compound & space group & system & experiment & method & remark & result \\
\hline
ScH & P-3m1 & - & - & PBEsol & - & resistivity at 300 K 29.2 μΩ cm \\
BiMoO$_6$Sc & Pca2$_1$, no. 29 & - & - & r²SCAN, for one domain at 0 K & - & size of the longitudinal piezoelectric coefficient d along c 3.8 pC/N \\
rhombohedral bismuth iron oxide & - & - & volume = 12.48 Å³/atom (diffraction) & r²SCAN & - & volume 12.5 Å³ per atom \\
CdSeO$_4$ (cadmium selenate) & Pmn2$_1$, no. 31 & - & - & r²SCAN & - & net magnetic moment 0.00 μB per atom \\
Ba$_4$Pt$_5$Si$_3$ & R3, no. 146 & - & - & PBE & - & formation energy -0.86 eV per atom \\
C$_3$CoN$_3$Ra$_3$ & P6$_3$/m, no. 176 & - & - & r²SCAN & - & net magnetic moment 0.00 μB per atom \\
InS$_2$Sc & R-3m, no. 166 & - & - & HSE06 & - & theoretical least direct gap 2.12 eV \\
AsGeP & Cmc2$_1$, no. 36 & - & - & r²SCAN+rVV10 & - & mean electron effective mass 0.87 electron masses \\
BInO$_4$Zn & C2/m, no. 12 & - & - & r²SCAN & - & density-of-states mass of the electrons 0.34 mₑ; electron mass in the lightest direction 0.33 mₑ; electron mass in the heaviest direction 0.38 mₑ; electrons' distance to the next band at their edge 2.10 eV; density-of-states mass of the holes 4.43 mₑ; hole mass in the lightest direction 1.20 mₑ \\
BiO$_6$RbTi$_2$ & Amm2, no. 38 & - & - & r²SCAN with spin-orbit coupling & - & spin splitting at the valence edge in r2SCAN 0.000 meV; Rashba coefficient of the valence edge in r2SCAN 0.01 eV Å; spin splitting at the conduction edge in r2SCAN 0.000 meV; Rashba coefficient of the conduction edge in r2SCAN 0.01 eV Å; valley splitting of the valence edge in r2SCAN 0.000 meV \\
AlGa$_2$Nb & I-4m2, no. 119 & - & - & PBEsol & - & phonon-limited resistivity at 300 K along the best direction 19.91 μΩ cm; ratio of the highest to the lowest resistivity by direction 1.14; phonon-limited resistivity at 77 K by Ziman's formula 2.23 μΩ cm; rise of the phonon-limited resistivity with temperature at 300 K 0.39 % per K; Drude lifetime of the electrons at 300 K 54.3 fs; plasma energy in PBEsol 2.08 eV \\
AuCuI$_2$ & Pccm, no. 49 & - & - & optB86b-vdW & - & formation energy 0.02 eV per atom \\
KCaBe4As4 & Cmmm & - & - & r²SCAN & - & formation energy -0.54 eV per atom \\
As$_2$AuLiTe$_4$ & C2/m, no. 12 & - & - & r²SCAN+rVV10 & - & net magnetic moment 0.00 μB per atom \\
Ca3HgN & Pm-3m & - & - & r²SCAN & - & phonon-limited resistivity at 300 K along the best direction in r2SCAN 26.46 μΩ cm \\
CrLi$_2$O$_3$ & Fddd, no. 70 & - & - & a learned potential, at 300 K with vibrations, on a structure that the potential relaxed and DFT didn't & - & volume at 300 K with vibrations by a learned potential 8.42 Å³ per atom \\
LiSe$_2$Y & R-3m, no. 166 & - & - & r²SCAN+rVV10 & - & theoretical Kane energy of the transition across the least direct gap 2.31 eV \\
Li2MgTl & F-43m & - & - & r²SCAN & - & density 5.16 g/cm³; energy above competing phases 5 meV/atom; cohesive energy 1.99 eV/atom; states at Fermi level 0.28 per eV per atom \\
Li2Pd & P-3m1 & - & - & phonons alone in r²SCAN, at 300 K & - & mean free path of electrons at 300 K in r2SCAN 23.4 nm \\
O$_3$Si$_2$Te & Ima2, no. 46 & - & - & r²SCAN & - & formation energy -2.19 eV per atom \\
NaMgBO3 & C2/m & - & - & r²SCAN+rVV10 & - & lowest optical vibration at Γ -51 cm⁻¹; highest vibration at Γ, with the longitudinal shift 1411 cm⁻¹ \\
Cs2PoSeS & C2/m & - & - & r²SCAN & - & volume 37.1 Å³ per atom \\
Li$_3$BN$_2$ (lithium boronitride) & C2/c, no. 15 & - & Li3BN2 (P42/mnm): volume = 9.45 Å³/atom (diffraction) & r²SCAN+rVV10 & - & volume 9.2 Å³ per atom \\
AlLiSr & P-6m2, no. 187 & - & - & PBE & - & density 2.38 g/cm³; energy above competing phases 119 meV/atom; cohesive energy 2.25 eV/atom; states at Fermi level 1.19 per eV per atom \\
ScF3 & Pm-3m & - & formation enthalpy = -1629.2 kJ/mol (298 K) & r²SCAN & - & formation energy -4.26 eV per atom \\
SrBeF$_4$ (strontium tetrafluoroberyllate) & Pna2$_1$, no. 33 & - & - & r²SCAN & - & theoretical band gap 8.67 eV \\
HgNbO$_6$V & Cm, no. 8 & - & - & r²SCAN+D4 & without LO-TO splitting & highest zone-center phonon frequency 937 cm⁻¹ \\
NaIr3O9 & P-3m1 & - & - & r²SCAN & - & volume 12.5 Å³ per atom \\
HfVGe & I4/mmm & - & - & r²SCAN & - & spin polarisation of the current, negative for the minority spin 0.0 %; lowest plasma frequency of any direction 1.46 eV; highest plasma frequency of any direction 3.82 eV; resistivity times mean free path 22.4 10⁻¹⁶ Ω m²; resistivity times mean free path, along the best axis 16.4 10⁻¹⁶ Ω m²; resistivity times mean free path, along the worst axis 82.4 10⁻¹⁶ Ω m² \\
CaCl$_4$Hg & Pc, no. 7 & - & - & r²SCAN+rVV10 & - & theoretical least direct gap 2.53 eV \\
γ-BBe$_2$FO$_3$ & - & - & - & at 0 K, r²SCAN & - & largest clamped Pockels coefficient r 0.70 pm/V; clamped n³r in the best direction 2.5 pm/V; largest clamped n³r over the permittivity along the field 0.56 pm/V \\
Br$_2$ClK & P2/m, no. 10 & gap: HSE06, wavelength: 589, thickness: 500 & - & an independent-particle absorption spectrum (r²SCAN+rVV10, shifted to HSE06's gap) & - & theoretical height of the onset of absorption above the band gap 0.40 eV; absorption coefficient at 589 nm 0.00 per μm; limiting solar efficiency of a film 500 nm thick 3.2 %; birefringence at 589 nm 1.700 \\